GGA-PBEsol predicts that Nb3MoO6 (R3) ((0001) in-plane biaxial strain of +0.5%) has a volume of 11.2 Å³/atom. MACE-MPA-0 (machine-learned potential) predicts that Cs2TaNbO6 (Fm-3m) has a volume of 14.4 Å³/atom. GGA-PBEsol gives CoFe (P2_1/m) a volume of 10.9 Å³/atom. Experimentally, CoFe (Pm-3m) has a volume of 11.66 Å³/atom (diffraction). GGA-PBEsol predicts that Li7Mn4RhO12 (C2) has a volume of 8.6 Å³/atom. PET-OMat-S (machine-learned potential) gives Ba2SnTiO6 (Amm2) (-1.5% uniaxial strain along [010]) a volume of 14.1 Å³/atom. PET-OMat-S (machine-learned potential) gives Ti6BSnSi (P-6) a volume of 15.8 Å³/atom. GGA-PBE gives ordered AgSe0.5S0.5 (R-3m) a volume of 19.6 Å³/atom. GGA-PBE gives NbSi4C5 (P3m1) a volume of 11.3 Å³/atom. GGA-PBE gives Tl2CrMnCl6 (P4/mmm) (under uniaxial strain of -2% in the [100] direction) a volume of 25.0 Å³/atom. r²SCAN predicts that HfZr3CN3 (R3m) (under uniaxial strain of +1.5% in the [1-100] direction) has a volume of 12.3 Å³/atom. GGA-PBEsol predicts that WCrCN (I-4m2) (under 4 GPa) has a volume of 9.3 Å³/atom. GGA-PBEsol gives copper a volume of 11.3 Å³/atom. Measurements on Cu (Fm-3m) find a volume of 11.60 Å³/atom (diffraction).